Within r²SCAN, orthorhombic Cd2ZnTe3 (Immm, No. 71) is found to have a volume of 26.6 Å³/atom.
tetragonal KHCl2 (I4/mcm, No. 140) was studied in HSE06+BSE, where its EB of the lowest-lying direct exciton equals 0.878 eV, its excitation energy of the lowest-lying bright excitonic state equals 6.180 eV and its n(589 nm) with excitonic effects equals 1.781.
Within HSE, tetragonal Sc2MnCdC (P4/mmm, No. 123) (remark: not the ground state; doubtful) is found to have an electronic DOS in a window of about ±0.2 eV centered on the Fermi energy of 0.402 states/eV per atom.
monoclinic Ba3Ca3CdAu4 (Cm, No. 8) was studied in LDA, where its electronic DOS in a window of about ±0.4 eV centered on the Fermi energy equals 0.701 states/eV per atom.
O3-NaCoO2 (R-3m, No. 166) (+0.5% uniaxial strain along [1-100]) was studied in WC, where its calculated energy band gap equals 0.73 eV.
Within r2SCAN+D3(BJ), monoclinic ScSeF (C2/m, No. 12) (remark: doubtful: two programs disagree under rev-vdW-DF2) is found to have a d_avg (Sc site to first-shell neighbours) of 2.175 Å.
Within GGA-PBEsol, Au5Ni4 (C2/m) (spins alternating (010) planes) is found to have a largest atomic spin magnetic moment of 0.000 μ_B and an energy with respect to the ferromagnetically initialized state of 3.02 meV per Ni atom.
Within PET-MAD-S 1.6 (machine-learned potential), orthorhombic SrSnO3 (Imma, No. 74) is found to have a volume of 13.3 Å³/atom. When SrSnO3 (Pnma) is measured, the volume is 13.13 Å³/atom (diffraction).